First-principles data

| crystal | symmetry | system | experimental value | functional | remark | result |
|---|---|---|---|---|---|---|
| Cu1 I1 Lu1 N1 | No. 156 | - | - | PET-OMat-S+D3(BJ) (machine-learned potential) | without LO-TO splitting | highest Γ-point phonon frequency 574 cm⁻¹ |
| Co2CuPtAl4 | P1 | +0.8% uniaxial strain along [001] | - | DFT (r2SCAN) | - | volume per atom 12.8 A^3/atom |
| In1 N2 Sc1 | No. 123 | uniaxially strained by +1% along [110] | - | WC | - | calculated min. direct gap 0.708 eV |
| Co4 Fe5 Mn1 | No. 123 | - | - | DFT-PBEsol | - | total magnetic moment per atom 2.07 Bohr magnetons per atom |
| cubic cadmium(II) sulfide | No. 216 | under uniaxial strain of +3% in the [001] direction, other dimensions fixed | unstrained CdS (sphalerite, F-43m): band gap = 2.42 eV (298 K) | B3LYP | - | calculated min. direct gap 2.265 eV |
| Ge2 Ni1 Si2 Ti1 | No. 5 | - | - | PET-OMat-S (machine-learned potential) | without LO-TO splitting | highest Γ-point phonon frequency 381 cm⁻¹ |
| HfZrN2 | P4/mmm | -1.5% uniaxial strain along [110] | - | DFT-PBE | - | electronic DOS in a window of about ±0.2 eV centered on the Fermi energy 0.317 states/eV per atom; average band velocity magnitude at E_F 9.828 10⁵ m/s; E_strained − E_unstrained 4.688 meV atom⁻¹; uniaxial tensile stress (negative in compression) -8.351 GPa |
| Au2 In3 Pd1 | No. 156 | - | - | DFT-PBEsol | - | ΔE_f -0.09 eV atom⁻¹ |
| InNbO4 | I-4m2 | - | InNbO4 (P2/c): volume = 11.96 Å³/atom (diffraction) | MACE-MPA-0 (machine-learned potential) | - | volume per atom 14.6 A^3/atom |
| Al3 N4 Sc1 | No. 221 | uniaxially strained by +3% along [110] | - | DFT-PBEsol | without LO-TO splitting | highest Γ-point phonon frequency 723 cm⁻¹ |
| Hf5InN6 | C2/m | - | - | DFT-PBEsol | - | electronic DOS in a window of about ±0.4 eV centered on the Fermi energy 0.248 states/eV per atom |
| Bi1 O4 P1 Se4 Ta2 | No. 8 | - | - | PW91 | - | calculated min. direct gap 1.525 eV |
| B32 lithium aluminide | - | (111) biaxial strain, ε = -2% | - | DFT-PBEsol | - | lowest zone-center optical phonon frequency (negative if imaginary) 271.7 cm⁻¹ |
| Mo1 O6 W1 | - | 2D sheet, both in-plane lattice constants changed by +2% | - | DFT-PBE | doubtful | ionization potential (IP) 8.60 eV |
| Cr4 Ga2 Gd1 | No. 136 | - | - | PBE+U | - | total magnetic moment per atom 1.08 Bohr magnetons per atom |
| TiV2RuO6 | R3 | +1% biaxial strain in the (0001) plane | - | MACE-MPA-0 (machine-learned potential) | - | E_strained − E_unstrained 1.544 meV atom⁻¹; average in-plane stress (σ_xx + σ_yy)/2 (tensile > 0) 2.318 GPa |
| Fe1 La2 O6 Sc1 | No. 123 | - | - | MACE-MPA-0 (machine-learned potential) | - | volume per atom 12.8 A^3/atom |
| Cd4SSe2Te | Pmm2 | -1% uniaxial strain along [010] | - | optB88-vdW | - | calculated min. direct gap 0.355 eV |
| B1 zirconium monocarbide | - | uniaxially strained by +3% along [001] | unstrained ZrC (Fm-3m): volume = 12.98 Å³/atom (298 K, diffraction) | DFT (LDA) | - | volume per atom 12.7 A^3/atom |
| Br1 Cl5 Na6 | No. 65 | - | - | SevenNet-l3i5 (machine-learned potential) | without LO-TO splitting | highest Γ-point phonon frequency 177 cm⁻¹ |
| Ag2 Al1 Co1 | No. 156 | P = 10 GPa | - | RPBE | - | electronic DOS in a window of about ±0.2 eV centered on the Fermi energy 0.617 states/eV per atom; average band velocity magnitude at E_F 3.880 10⁵ m/s; DOS spin polarization near E_F -29.38 %; maximum site-projected spin moment 0.959 μB |
| Nb3 O8 Ta1 | No. 10 | - | - | r2SCAN+D3(BJ)-ATM | - | electronic DOS in a window of about ±0.4 eV centered on the Fermi energy 0.405 states/eV per atom |
| Ag1 Br3 K1 | No. 161 | - | - | DFT-PBE | - | electronic DOS in a window of about ±0.2 eV centered on the Fermi energy 0.331 states/eV per atom |
| orthorhombic perovskite barium titanium oxide | - | P = 10 GPa | BaTiO3 (P4mm) at ambient pressure: band gap = 3.1 eV (single crystal) | hybrid DFT (HSE06) | - | calculated electronic band gap 3.28 eV |